First-principles data

Experiment gives RuGe (P213) a band gap of 0.15 eV (B20 cubic, ceramic, electrical resistivity). At the r²SCAN-L level, B20 RuGe shows a calculated bandgap of 0.14 eV.

When Ag5SbS4 (Cmc21) is measured, the band gap is 1.6 eV (stephanite). According to HLE17, Ag5SbS4 [Cmc21] (on the r2SCAN structure) has a calculated bandgap of 1.41 eV.

When CsB3O5 (P212121) is measured, the optical gap is 7.42 eV (absorption edge). According to DFT-PBEsol, orthorhombic CsB₃O₅ [P2₁2₁2₁] has a calculated bandgap of 5.49 eV.

In the lab, TlHgCl3 (Pnma) shows a band gap of 2.74 eV (single crystal, 292 K, optical absorption edge). At the B3LYP level, orthorhombic TlHgCl₃ [Pnma] (remark: it relaxed far from the starting structure) shows a calculated bandgap of 4.31 eV.

When LuMnO3 (P63cm) is measured, the band gap is 1.1 eV (single crystal, onset of optical conductivity). At the RPBE level, h-LuMnO₃ [P6₃cm] shows a calculated bandgap of 0.60 eV.

Experimentally, CoSb2O6 (P42/mnm) has an optical gap of 1.82 eV (powder, UV-visible spectroscopy). At the HSE06+D3 level, trirutile CoSb₂O₆ (remark: D3 may have made this false) shows a calculated bandgap of 2.10 eV.

At the B3LYP level, KAg2SbS4 [I-42m] (on the r2SCAN+rVV10 structure) shows a calculated bandgap of 1.55 eV.

When Sb5O7I (P21/c) is measured, the optical gap is 3.3 eV (2MC, single crystal, 298 K, optical absorption edge). According to G0W0 from HSE06, monoclinic Sb₅O₇I [P2₁/c] (geometry from r2SCAN plus rVV10 nonlocal correlation) has a calculated bandgap of 4.52 eV.